First-principles data

WC gives a (110)-oriented film of InAs (approx. thickness 9 Å, P instead of the outermost As) a VBM depth below vacuum of 5.1 eV.
optB88-vdW predicts that rhombohedral GeSe has an atomic volume of 24 Å^3/atom. Measurements on GeSe (Pnma) find a volume of 22.57 Å³/atom (diffraction).
GFN1-xTB (tight binding) predicts that Ag-site Cu in NaCl-type AgCl (1/16 substitution) (remark: doubtful) has a computed max. energy gap near E_F of 0.918 eV and a computed energy gap between occupied and unoccupied states of 0.918 eV. Measurements on undoped AgCl (Fm-3m) find a band gap of 3.2 eV (298 K).
DFT-PBEsol gives RuCoGeSi (P21) an electronic density of states near the Fermi level (within about 0.2 eV) of 0.498 states/eV per atom, a spin polarization ratio near the Fermi energy of -18.50 % and a maximum spin magnetic moment on a single atom of 0.705 Bohr magnetons.
DFT-PBEsol gives the ZnSnCTe(11-20) surface (R3m) (d_slab = 5.7 Å) an electronic density of states near the Fermi level (within about 0.2 eV) of 0.356 states/eV per atom.
DFT-PBE gives the (0001) facet of low quartz (SiO₂) (d_slab = 5.4 Å) a computed VBM–CBM gap of 3.6 eV. As measured, bulk SiO2 (hexagonal, P3121) has a band gap of 8.9 eV (direct).
optB88-vdW predicts that S-site As (next to 3 Mo) in MoVS₄ (P-6m2) (25% As-doped) has an electronic density of states near the Fermi level (within about 0.4 eV) of 0.717 states/eV per atom.
DFT (LDA) predicts that the neutral H interstitial in WMoS₂Te₂ (P-6m2) (supercell size: 24 atoms) (remark: doubtful) has a net spin magnetic moment per cell of 0.002 Bohr magnetons and a maximum spin magnetic moment on a single atom of 0.000 Bohr magnetons.